Calculated properties

Within PBEsol, Mn4FeNiB4 (No. 12) (fixed W4FeNiB4 cell) is found to have a total magnetic moment per atom of 1.16 μB per atom.
Within PBEsol, CrTiCN (No. 8) (+3.6% biaxial strain in (001), no Poisson relaxation) is found to have a total magnetic moment per atom of 0.00 μB per atom.
Within PBEsol, Co2CuIn (No. 156) is found to have a total magnetic moment per atom of 0.83 μB per atom.
TiVO3 (No. 161) (biaxially strained by -2.4% in the (11-20) plane) was studied in PBE+U, where its total magnetic moment per atom equals 0.60 μB per atom.
Experiment gives Ni0.75Pt0.25 (alloy) a saturation moment per atom of 0.44 μB. Within LDA, PtNi3 (Cmmm) is found to have a total magnetic moment per atom of 0.49 μB per atom.
MoVP2I2 (No. 187) (at 0.5 GPa) was studied in rev-vdW-DF2 (remark: doubtful), where its total magnetic moment per atom equals 0.35 μB per atom.
Within r2SCAN, Nb4FeS8 (No. 216) is found to have a total magnetic moment per atom of 0.31 μB per atom.
spinel cadmium chromite (No. 227) (AFM stacking of FM (001) layers) was studied in PBE, where its total magnetic moment per atom equals 0.00 μB per atom.
MnWPAs (P3m1) was studied in PBE (remark: not the ground state), where its total magnetic moment per atom equals 0.47 μB per atom.
Experiment gives Fe0.3333Co0.3333Ni0.3333 (alloy, Fm-3m) a saturation moment per atom of 1.7 μB (5 K, SQUID magnetometry). FeCoNi (No. 107) was studied in LDA, where its total magnetic moment per atom equals 1.54 μB per atom.
Within PBEsol, dicalcium ruthenate (Ca2RuO4) (No. 64) (-1.5% uniaxial strain parallel to [010]) is found to have a total magnetic moment per atom of 0.16 μB per atom.
Experimentally, MnFe2Ge (hexagonal DO19, P63/mmc) has a saturation moment per atom of 1.212 μB (5 K, vibrating sample magnetometry). Heusler MnFe2Ge was studied in AM05 (remark: not the ground state), where its total magnetic moment per atom equals 0.76 μB per atom.